DFT results

witherite (BaCO3) [Pnma]
functional: rev-vdW-DF2
formation energy from the elements: -2.40 eV per atom
measured: formation enthalpy -1216 kJ/mol (298 K)

cobalt carbonate [R-3c]
functional: r²SCAN
spin moment of cobalt: 2.59 μ_B

LiNbO3-type lithium tantalate
functional: optB86b-vdW
longitudinal sound speed: 5.81 km s⁻¹
transverse sound velocity vt: 3.47 km s⁻¹
Debye temperature: 520 K
measured: longitudinal speed of sound 6.16 km/s, transverse speed of sound 3.6 km/s, Debye temperature 504 K (single crystal, from elastic constants, tantalum-rich crystal, from measured elastic constants)

Tl2CeP2S7 [P2_1/c]
functional: PBEsol
lattice parameter a: 9.408 Å
lattice parameter c: 20.315 Å
β: 108.92 degrees

Mg2Si [Fm-3m]
functional: r2SCAN+rVV10
zone-centre transverse optical phonon frequency: 287 cm^-1
measured: zone-centre TO phonon 278 cm⁻¹ (infrared absorption maximum)

lanthanum calcium oxyborate [Cm]
functional: r2SCAN+rVV10
rigidity modulus μ of the isotropic aggregate: 41.1 GPa
E_iso: 109 GPa
orientation-averaged Poisson's ratio: 0.328
C11: 161 GPa
C12: 71.9 GPa
C13: 88.5 GPa

demicheleite-(I) (BiSI) [Pnma]
functional: HSE06
remark: it relaxed far from the starting structure
formation energy from the elements: -0.44 eV per atom
measured: formation enthalpy -116.3 kJ/mol, or -0.4018 eV/atom (powder, 298 K, decomposition pressure measurements)

wolframite nickel tungstate
functional: revPBE+D3
remark: D3 may have made this false; of the electrons alone, at long wavelengths
refractive index (RI): 2.87
Δn: 0.189